Computed values

formula & symmetry & case & functional & remark & result & observed \\
\hline
F7Fe2 & P21 & - & r2SCAN+U & - & atomic volume 13 Å³ per atom & - \\
Pt3Sn & I4/mmm & - & PBE & - & enthalpy of formation -0.3 eV per atom & Pt3Sn (Pm-3m): formation enthalpy -200.8 kJ/mol (298 K, direct calorimetry) \\
orthorhombic LaO4Ta & - & - & DD-r2SCANH with spin-orbit coupling & - & energy by which the lowest direct gap exceeds the band gap with the DD-r2SCANH functional 0.12 eV & - \\
Rb2AgPS4 & Fddd & - & r2SCAN+rVV10 & - & magnetic moment per atom 0.0 μB per atom & - \\
F6K2Pd & P-3m1 & - & r2SCAN+rVV10 & - & enthalpy of formation -2.4 eV per atom & formation enthalpy -2040 kJ/mol (at 298 K, by solution calorimetry) \\
Ca4O5V & R-3m & transition: Néel & r2SCAN+U fit to orders, mean field & - & mean-field Néel temperature T_N from energy mapping 710 K & - \\
Ba2RhSb2 & Ibam & - & r2SCAN+rVV10 & - & enthalpy of formation -0.9 eV per atom & - \\
BrI6K3 & C2/m & - & r2SCAN+rVV10 & - & atomic volume 41 Å³ per atom & - \\
BrClI6 & P1 & - & the Wannier-Mott model (on r2SCAN's masses and permittivity) & by the Wannier-Mott model & calculated exciton binding energy included in the optical gap 0.16 eV & - \\
MgF2 & I4/m & - & r2SCAN & - & atomic volume 13 Å³ per atom & MgF2 (P42/mnm): volume 10.88 Å³/atom (diffraction) \\
PS4Tl3 & P-1 & - & r2SCAN & - & magnetic moment per atom 0.0 μB per atom & - \\
ordered Ga0.6Al0.4Sb0.2As0.8 & C2 & - & r2SCAN & - & enthalpy of formation -0.4 eV per atom & - \\
Al3IrNb2 & P63/mmc & - & r2SCAN & - & crystal density 8.22 g cm⁻³; cohesion energy 5.83 eV per atom; DOS at the Fermi level 0.52 per eV per atom & - \\
AuLaO2 & Pmmn & - & r2SCAN+rVV10 & - & calculated band gap 1.5 eV & - \\
Cu3O4P & Pmn21 & - & r2SCAN & - & magnetic moment per atom 0.0 μB per atom & - \\
As2Pd2Sr & I4/mmm & - & PBE & - & crystal density 7.34 g cm⁻³; energy above the lowest-energy combination of other phases -13 meV per atom; cohesion energy 3.76 eV per atom; DOS at the Fermi level 0.40 per eV per atom & - \\
Ge3Mn2 & P-3m1 & - & r2SCAN & - & largest local moment 3.37 μ_B; magnetisation μ0M 0.00 T; modulus of the electron spin polarization P(EF) 0.0 %; energetic preference for ferromagnetism over the lowest-lying alternative ordering -113.2 meV per magnetic atom & - \\
AgF7Mg2 & P-1 & - & r2SCAN & - & enthalpy of formation -2.7 eV per atom & - \\
AlGe2Ti5Y2 & I4/mmm & - & PBE & - & magnetic moment per atom 0.1 μB per atom & - \\
H2Mn & Fm-3m & - & r2SCANh & - & crystal density 4.56 g cm⁻³ & - \\
AgF4Lu & P-6 & - & an optimally tuned hybrid (PBE-based, with a spin-orbit correction) & - & calculated direct–fundamental bandgap difference (optimally tuned hybrid functional) 0.02 eV & - \\
LaO4U & C2/c & - & PBE & - & enthalpy of formation -3.4 eV per atom & - \\
Ba3Nb2O8 & Cm & - & r2SCAN+rVV10 & - & crystal density 5.42 g cm⁻³; cohesion energy 6.51 eV per atom & - \\
SrLa4PtSi4 & Cmcm & - & r2SCAN & - & largest local moment 0.17 μ_B; magnetisation μ0M 0.00 T; modulus of the electron spin polarization P(EF) 0.0 %; energetic preference for ferromagnetism over the lowest-lying alternative ordering -9 meV per magnetic atom & - \\